Calculations on CaRhGa3 in I4mm with DFT-PBEsol yield a lowest zone-centre optic mode frequency (negative when imaginary) of 83.47 cm^-1, a phonon-limited in-plane resistivity ρab at 300 K of 26.73 micro-ohm cm, a c-axis electron-phonon resistivity at 300 K of 33.54 micro-ohm cm, a λ of 0.801 and an electronic mean free path at T = 300 K of 4.098 nm. With hybrid DFT (HSE06), we obtain for La1 Pd1 Si2 Zn1 in I-4m2 (on the lattice of LaPdZnGe2) (remark: without LO-TO splitting) a highest Γ-point phonon frequency of 345 cm^-1. With DFT (r2SCAN), we obtain for Cd1 Zr2 in I4/mmm a volume of 22 A^3/atom. Calculations on rutile MoO2 (+1.2% shear strain between [110] and [001]) with DFT-PBEsol yield a lowest zone-centre optic mode frequency (negative when imaginary) of 145.6 cm^-1. Calculations on As2 Gd6 P1 Sb3 in C2/m with MACE-MPA-0 (machine-learned potential) yield a volume of 28 A^3/atom. Calculations on As1 Cu1 Ge1 Se1 in R3m with SevenNet-l3i5 (machine-learned potential) yield a bulk elastic modulus of 55 GPa. Calculations on Au1 F4 Rh1 in Cmmm with PBEsol0 yield a theoretical Eg^dir of 2.366 eV. Calculations on LiSnGaF6 in P312 with DFT (r2SCAN) yield an enthalpy of formation of -2.8 eV per atom. With DFT (r2SCAN), we obtain for FrTl2NbSe3S in Cm a ρ of 5.954 g/cm³, a ⟨dNN⟩ of 2.698 Å, a cell length a of 8.847 Å, a unit-cell edge length b of 11.72 Å, a c of 6.858 Å and a lattice parameter β (conventional cell) of 128.8 °. With SevenNet-l3i5 (machine-learned potential), we obtain for Bi1 Mg2 S1 in R-3m a volume of 23 A^3/atom. Calculations on Ag4 Ba3 Se6 Sr1 in Cm with hybrid DFT (HSE06) yield a volume of 28 A^3/atom. Calculations on B4 Ti3 in Immm with DFT-PBEsol yield a volume of 10 A^3/atom. With v2-sregTM, we obtain for Ba3 Ca1 O9 Ru2 in P-3m1 a theoretical E_gap of 0.0 eV. With DFT (r2SCAN), we obtain for Mn2 W1 in C2/m (remark: doubtful) a magnetic moment of 0.9 μ_B/atom. With PET-MAD-S 1.6 (machine-learned potential), we obtain for Al1 Au1 Hf1 in F-43m a volume of 20 A^3/atom. With DFT (r2SCAN), we obtain for ordered SrS0.8Te0.2 in I4/m a volume of 30 A^3/atom. With r2SCAN-L, we obtain for Mg2 O7 Sb2 in C2/m a volume of 14 A^3/atom. With r2SCAN+D3(BJ), we obtain for Br4 Hg1 V1 in C2/m (remark: not the ground state) a ⟨d⟩ from the Hg site to its 6 NNs of 2.827 Å. Calculations on Ga2 Ni1 Se4 in I-42m with DFT (r2SCAN) yield an enthalpy of formation of -0.5 eV per atom. Calculations on Cd1 S1 Se2 Te1 Zn3 in P1 with TPSSh yield a theoretical E_gap of 1.9 eV. Calculations on wolframite-type InVO4 (-1.5% biaxial strain in the (100) plane) with PET-OMat-S (machine-learned potential) yield a volume of 11 A^3/atom. As measured, unstrained InVO4 (Cmcm) has a volume of 13.53 Å³/atom (diffraction). With HSE06+D3, we obtain for CdI2-type VI2 in P-3m1 (remark: without LO-TO splitting) a highest Γ-point phonon frequency of 212 cm^-1. Calculations on As2 Au1 Ba1 Nb1 in I-4m2 with MACE-MPA-0 (machine-learned potential) yield an enthalpy of formation of -0.6 eV per atom. Calculations on Al3 As2 P1 in P63mc with DFT-PBEsol yield an elastic constant C13 of 38.99 GPa, an elastic constant C33 of 155.6 GPa, an elastic constant C44 of 32.54 GPa, a Poisson's ratio (Hill) of 0.278, an empirical Vickers hardness estimate of 6.055 GPa and a polycrystalline longitudinal elastic wave velocity vl of 6.292 km s⁻¹.